crystal  space group  system  functional  remark  volume per atom [Å³ per atom]  lab value
AuGeBi  P3m1, No. 156  -  GGA-PBEsol  -  23.2  -
intermetallic WTa  Fd$\bar{3}$m, No. 227  -  EAM (force field)  -  16.8  -
tin lead telluride (Sn$_5$PbTe$_6$)  P$\bar{3}$1m, No. 162  -  HSE  -  33.2  -
Ga$_2$NP  R3m, No. 160  biaxially strained by -1.5% in the (0001) plane  r²SCAN  -  15.2  -
calcium disulphide  I4/mcm, No. 140  -  PET-OMat-S (machine-learned potential)  -  21.2  -
hafnium tungsten sulfide (HfW$_2$S$_6$)  P$\bar{3}$1m, No. 162  -  optPBE-vdW  -  20.0  -
manganese aluminum silicide (Mn$_2$AlSi$_2$)  P$\bar{3}$m1, No. 164  -  GGA-PBEsol  not the ground state  13.2  -
magnesium boronitride  P6$_3$/mmc, No. 194  biaxially strained by -0.75% in the (0001) plane  HSE  -  12.2  unstrained Mg3BN3 (P63/mmc): volume = 12.46 Å³/atom (diffraction)
intermetallic NbPdAl  P6$_3$/mmc, No. 194  -  rSCAN  -  15.7  -
magnesium vanadium sulfide (MgV$_2$S$_4$)  C2/m, No. 12  -  GGA-PBEsol  -  16.0  -
intermetallic MgLuZn  P$\bar{6}$2m, No. 189  -  HISS  doubtful: it relaxed to a cell whose proportions differ from the given one's by over 8%  21.9  -
intermetallic NiAg$_3$  Pmmm, No. 47  -  MACE-MPA-0 (machine-learned potential)  doubtful: it relaxed to a cell whose proportions differ from the given one's by over 8%  16.3  -
magnesium iron oxide (MgFeO$_2$)  I4$_1$/amd, No. 141  -  OFR2  -  9.4  -
ordered In$_{0.2}$Ga$_{0.8}$P$_{0.6}$Sb$_{0.4}$  R3m, No. 160  biaxially strained by +3% in the (0001) plane  PET-OMAD-S+D3(BJ) (machine-learned potential)  -  24.6  -
ordered Ba$_{0.5}$Ca$_{0.5}$As  P$\bar{6}$m2, No. 187  -  PET-OMAD-S (machine-learned potential)  -  30.4  -
ordered Mg$_{0.5}$Zn$_{0.5}$O  P$\bar{6}$m2, No. 187  biaxially strained by +1% in the (10$\bar{1}$0) plane  PET-OMat-S+D3(BJ) (machine-learned potential)  -  11.4  -
CuF3  R-3c  -  HSE12  doubtful  12.9  -
Rb$_2$YScSe$_2$S$_2$  P2/m, No. 10  -  vdW-DF2  -  29.3  -
YHBrI  P6$_3$mc, No. 186  ε_[0001] = +1%, uniaxial  LDA  -  22.8  -
Ba$_2$TlSbO$_6$  I4/m, No. 87  -  LDA  -  14.7  -
intermetallic TaFeNiAl  F$\bar{4}$3m, No. 216  -  mBEEF  -  12.9  -
ordered Sc$_{1.5}$In$_{0.5}$YN$_3$  Pmmm, No. 47  -  N12  -  12.4  -
Rb2HOBr  P21/m  -  r²SCAN  -  26.4  -
calcium tin sulfide (CaSn$_2$S$_3$)  I4/mmm, No. 139  ε_[100] = +1.5%, uniaxial  vdW-DF3-opt2  -  24.1  -